Q: What does PBE+D3 give for monoclinic In2GeSiO7 (Cm, no. 8)?
A: The average electron effective mass is 0.29 m_e.

Task: estimate the PBE result for GeHf2O6 (C222) (+1% biaxial strain in the (100) plane).
Answer: a-axis lattice constant 5.990 Å, unit cell dimension b 10.29 Å, cell parameter along the c axis 6.636 Å, volumetric mass density 4.267 g/cm3, mean NN distance 1.854 Å and min. Ge–1NN distance 1.772 Å

Task: estimate the SevenNet-0 (machine-learned potential) result for AgY3S3TeSe (P-6).
Answer: volume per atom 38.5 Å3/atom

Task: estimate the optB88-vdW result for rhombohedral ordered CdSe0.2Te0.8 (R3m, no. 160).
Answer: computed band gap 0.39 eV
As measured, CdSe0.2Te0.8 (alloy, F-43m) has a band gap of 1.43 eV (photoluminescence).

Q: What does PW91 give for orthorhombic GeSi2O6 (C222, no. 21) (under 6 GPa)?
A: The computed smallest direct gap is 4.926 eV.

Task: estimate the PBEsol result for CaAl2Ge2 (P-3m1) (remark: doubtful).
Answer: unscreened plasma energy in the basal plane 2.227 eV and c-axis unscreened plasma energy 1.533 eV

Q: What does LDA give for orthorhombic zinc tin nitride (Pna21, no. 33)?
A: The ΔEf is -0.43 eV per atom.

Q: What does PBEsol give for BaSrTi2O6 (P4/mmm) (+2.4% biaxial strain in the (110) plane)?
A: The perpendicular strain ε⊥ along the (110) normal is -1.519 %.